Within LDA, HfTi₃C₃N [#160] (biaxially strained by -1.5% in the (0001) plane) is found to have a density of electronic states g(E) within roughly 0.2 eV on either side of the Fermi level of 0.189 states/eV per atom.
C15 CaAl₂ [#227] was studied in RPBE, where its density of electronic states g(E) within roughly 0.2 eV on either side of the Fermi level equals 0.461 states/eV per atom.
An atomically thin sheet of NiSb₂Te₄ was studied in PBE, where its density of electronic states g(E) within roughly 0.2 eV on either side of the Fermi level equals 0.768 states/eV per atom.
HfS₂ (hafnium disulfide) [#194] was studied in LDA (remark: doubtful), where its density of electronic states g(E) within roughly 0.2 eV on either side of the Fermi level equals 0.143 states/eV per atom.
PtSi [Pm-3m] was studied in r2SCAN, where its density of electronic states g(E) within roughly 0.2 eV on either side of the Fermi level equals 0.294 states/eV per atom, its average electron speed at the Fermi level equals 10.70 10⁵ m/s and its ΔE relative to Pnma equals 558.3 meV atom⁻¹.
Within PBE, Bi2RuAlO6 [I4/m] is found to have a density of electronic states g(E) within roughly 0.2 eV on either side of the Fermi level of 0.493 states/eV per atom, a near-E_F spin polarization of -88.23 % and a maximum atom-resolved spin moment of 0.611 μ_B.
Within PBEsol, Ta₂NbVC₃ [#160] (at p = 15 GPa) is found to have a density of electronic states g(E) within roughly 0.2 eV on either side of the Fermi level of 0.420 states/eV per atom.
NbN (niobium nitride) [#186] was studied in r2SCAN, where its density of electronic states g(E) within roughly 0.2 eV on either side of the Fermi level equals 0.255 states/eV per atom, its average electron speed at the Fermi level equals 3.239 10⁵ m/s and its E − E(WC-type) equals 432.8 meV atom⁻¹.
Within r2SCAN, TiRu₃Al₆ [#38] (at p = 20 GPa) is found to have a density of electronic states g(E) within roughly 0.2 eV on either side of the Fermi level of 0.315 states/eV per atom.
TaP (tantalum phosphide) [#187] was studied in LDA, where its density of electronic states g(E) within roughly 0.2 eV on either side of the Fermi level equals 0.148 states/eV per atom.
Measurements on Ba2FeWO6 (I4/m) find an ordered moment of 3.49 μB (for Fe, 10 K, neutron powder diffraction). Within PBE, Ba₂FeWO₆ [#225] is found to have a density of electronic states g(E) within roughly 0.2 eV on either side of the Fermi level of 0.222 states/eV per atom, a near-E_F spin polarization of -100 % and a maximum atom-resolved spin moment of 3.826 μ_B.
Pt (platinum) (at p = 6 GPa) was studied in SCAN, where its density of electronic states g(E) within roughly 0.2 eV on either side of the Fermi level equals 1.553 states/eV per atom and its average electron speed at the Fermi level equals 4.787 10⁵ m/s.